DFT-PBEsol predicts that Co3Au3Sn2 (Amm2, no. 38) (uniaxial strain ∥ [100]: -3%) has a mass density of 12.82 g/cm3, a nearest-neighbor distance averaged over all atoms of 2.565 Å, a minimum first-shell coordination distance d_min of Sn of 2.598 Å and a maximum distance from Sn to its first-shell neighbors of 2.920 Å. DFT-PBE predicts that TaWN (P3m1, no. 156) has a mass density of 16.17 g/cm3, a nearest-neighbor distance averaged over all atoms of 2.151 Å, a cell parameter a of 3.059 Å, a unit-cell edge length c of 4.801 Å and an avg. NN distance at the N site (6 neighbors) of 2.159 Å. DFT-PBE predicts that InBPAs (Pmm2, no. 25) has a mass density of 4.955 g/cm3, a nearest-neighbor distance averaged over all atoms of 2.223 Å, a cell parameter a of 3.628 Å, a b lattice parameter of 3.737 Å, a unit-cell edge length c of 5.722 Å and an avg. NN distance at the B site (4 neighbors) of 2.139 Å. DFT-PBE gives PtTi (P4/mmm, no. 123) a mass density of 12.67 g/cm3, a nearest-neighbor distance averaged over all atoms of 2.768 Å, a cell parameter a of 3.389 Å, a unit-cell edge length c of 2.773 Å and an avg. NN distance at the Ti site (10 neighbors) of 2.769 Å. DFT-PBEsol predicts that Hf2N2S (P63/mmc, no. 194) has a mass density of 9.944 g/cm3, a nearest-neighbor distance averaged over all atoms of 2.238 Å, a cell parameter a of 3.564 Å, a unit-cell edge length c of 12.66 Å and an avg. NN distance at the Hf site (4 neighbors) of 2.119 Å. rev-vdW-DF2 predicts that GeSc4Te7 (P-3m1, no. 164) has a mass density of 5.429 g/cm3, a nearest-neighbor distance averaged over all atoms of 2.887 Å, a cell parameter a of 4.128 Å, a unit-cell edge length c of 23.74 Å and an avg. NN distance at the Sc site (6 neighbors) of 2.942 Å. DFT-PBEsol predicts that MnRhNiGe (F-43m, no. 216) has a mass density of 9.454 g/cm3, a nearest-neighbor distance averaged over all atoms of 2.546 Å, a cell parameter a of 5.879 Å and an avg. NN distance at the Ge site (8 neighbors) of 2.546 Å. DFT-PBE gives PtIrAlAs (Pmn21, no. 31) a mass density of 12.57 g/cm3, a nearest-neighbor distance averaged over all atoms of 2.533 Å, a cell parameter a of 3.716 Å, a b lattice parameter of 5.579 Å, a unit-cell edge length c of 6.233 Å and an avg. NN distance at the Ir site (10 neighbors) of 2.733 Å. DFT-r2SCAN gives InF3 (R-3c) (remark: doubtful: two programs disagree under PBEsol) a mass density of 4.884 g/cm3, a nearest-neighbor distance averaged over all atoms of 2.083 Å, a unit-cell edge length c of 14.71 Å and an avg. NN distance at the In site (6 neighbors) of 2.083 Å. Experimentally, InF3 (R-3c) has a density of 4.39 g/cm³ (hexagonal, 298 K) and a = 5.41, c = 14.377 Å (diffraction). DFT-PBEsol gives YbZrWO6 (P4mm) a mass density of 7.387 g/cm3, a cell parameter a of 3.885 Å, a unit-cell edge length c of 8.102 Å and an avg. NN distance at the Zr site (6 neighbors) of 2.080 Å. DFT (LDA) predicts that ZrNbN2 (P3m1) has a mass density of 6.443 g/cm3, a nearest-neighbor distance averaged over all atoms of 2.024 Å, a cell parameter a of 3.283 Å, a unit-cell edge length c of 5.857 Å and an avg. NN distance at the Zr site (4 neighbors) of 2.106 Å. DFT-PBE gives Pb2BiTaO6 (P4/mmm, no. 123) a mass density of 9.549 g/cm3, a nearest-neighbor distance averaged over all atoms of 2.244 Å, a cell parameter a of 4.273 Å, a unit-cell edge length c of 8.577 Å and an avg. NN distance at the Pb site (12 neighbors) of 3.030 Å. DFT-r2SCAN gives TiTaO4 (Cmmm, no. 65) a mass density of 7.207 g/cm3, a nearest-neighbor distance averaged over all atoms of 2.004 Å, a cell parameter a of 6.625 Å, a b lattice parameter of 6.743 Å, a unit-cell edge length c of 3.021 Å and an avg. NN distance at the Ti site (6 neighbors) of 2.014 Å. DFT-PBEsol gives BaCdF2Cl2 (R-3m) a mass density of 4.143 g/cm3 and a cell parameter a of 4.967 Å. DFT-PBEsol predicts that rock-salt InN (Fm-3m) (+1.6% biaxial strain in the (001) plane) has a mass density of 8.410 g/cm3, a nearest-neighbor distance averaged over all atoms of 2.289 Å, a minimum first-shell coordination distance d_min of In of 2.289 Å, a maximum distance from In to its first-shell neighbors of 2.357 Å and an out-of-plane strain ε⊥ for the (001) orientation of -1.353 %. Experimentally, unstrained InN (wurtzite, P63mc) has a density of 6810 kg/m³, or 6.81 g/cm³ (300 K). DFT-PBEsol gives LiO3Cl (P21/m, no. 11) a mass density of 2.273 g/cm3, a nearest-neighbor distance averaged over all atoms of 1.607 Å, a cell parameter a of 4.236 Å, a b lattice parameter of 5.488 Å, a unit-cell edge length c of 5.794 Å and a conventional unit-cell parameter β of 101.4 degrees. Experiment gives LiO3Cl (phase not stated) a density of 2.631 g/cm³ (293 K).